Computed values

Ga2Sn2S5 in No. 33 (r2SCAN-optimized structure) was studied in LC-ωPBE, where its calculated least direct gap equals 6.67 eV.
wurtzite-stannite Cu2CdSiS4 (r2SCAN-optimized structure) was studied in an optimally tuned hybrid with spin-orbit coupling, where its calculated least direct gap equals 2.61 eV. Experiment gives Cu2CdSiS4 (Pmn21) a band gap of 2.45 eV (orthorhombic).
tetragonal BaWO4 (r2SCAN-optimized structure) was studied in QSGW, where its calculated least direct gap equals 8.64 eV.
EuO in Fm-3m was studied in r2SCAN0, where its calculated least direct gap equals 1.32 eV. In the lab, it shows a band gap of 1.12 eV (rocksalt, 298 K).
Within PBE0, B1 CaSe is found to have a calculated least direct gap of 4.74 eV. Experiment gives it a smallest direct gap of 4.9 eV.
Within DFT (LDA), SmCrO3 in Pnma (remark: 4f levels left out) is found to have a calculated least direct gap of 1.17 eV.
trirutile-type NiTa2O6 (structure optimized with r2SCAN+U) was studied in G0W0@r2SCAN+U, where its calculated least direct gap equals 4.52 eV.
NbBr5 in No. 2 was studied in SCAN, where its calculated least direct gap equals 1.89 eV.
BaGa4Se7 in No. 7 was studied in DFT-PBE, where its calculated least direct gap equals 1.51 eV. Experiment gives it a band gap of 2.64 eV.
Within DD-RSH-CAM with spin-orbit coupling, orthorhombic Ba2SiO4 (r2SCAN-optimized structure) is found to have a calculated least direct gap of 8.17 eV.
Er2CdS4 in Fd-3m was studied in rVV10 (remark: 4f levels left out), where its calculated least direct gap equals 1.10 eV. When it is measured, the optical gap is 1.8 eV (spinel, approximate, optical absorption).
Within r2SCANh, BeAl6O10 in No. 14 is found to have a calculated least direct gap of 7.41 eV.
α-CsPbCl3 was studied in HSE06, corrected for spin-orbit coupling, where its calculated least direct gap equals 1.56 eV.
Within optB86b-vdW, fluorite-type SrCl2 is found to have a calculated least direct gap of 5.40 eV. Experimentally, it has a band gap of 7.5 eV (Cl K and L2).
CdCl2-type CoCl2 was studied in DFT-PBEsol, where its calculated least direct gap equals 0.43 eV. When CoCl2 (R-3m) is measured, the optical gap is 3.35 eV (single crystal, charge-transfer absorption edge).
Within DFT-r2SCAN, brownmillerite Ca2Fe2O5 is found to have a calculated least direct gap of 1.36 eV.
TlSe-type TlInTe2 (r2SCAN+rVV10 optimized structure) was studied in G0W0@PBE, where its calculated least direct gap equals 1.22 eV.
Within G0W0@PBE, rhombohedral Bi2Te3 in No. 166 (r2SCAN+rVV10 optimized structure) is found to have a calculated least direct gap of 0.79 eV. When Bi2Te3 (R-3m) is measured, the smallest direct gap is 0.18 eV.
Within mBJ, BaCuTeF in P4/nmm (on the r2SCAN structure) is found to have a calculated least direct gap of 1.69 eV. Experimentally, BaCuTeF (P4/nmm) has a band gap of 2.3 eV.
orthorhombic SiP in Cmc21 (on the r2SCAN+rVV10 structure) was studied in QSGW with the vertex, where its calculated least direct gap equals 2.28 eV. Measurements on it find a band gap of 1.71 eV.
Na2O in Fm-3m was studied in DFT-r2SCAN, where its calculated least direct gap equals 2.71 eV.
Within HISS, YVO4 in No. 141 (r2SCAN-optimized structure) is found to have a calculated least direct gap of 5.21 eV. As measured, it has a band gap of 3.8 eV.
Within rev-vdW-DF2, B1 SrS is found to have a calculated least direct gap of 2.88 eV. Experimentally, SrS (Fm-3m) has a smallest direct gap of 4.83 eV (NaCl type, single crystal, 2 K, direct gap at X point).
Within CAM-B3LYP, SrMg3SiN4 in I41/a (on the r2SCAN structure) is found to have a calculated least direct gap of 7.30 eV.